Crystal  Symmetry  Theory  Calculated direct band gap [eV]  measured
LiBaAs  P-6m2  PBE0  1.919  -
hexagonal LiI  -  WC  4.302  LiI (P63mc): optical gap = 6.12 eV (film, exciton spectrum)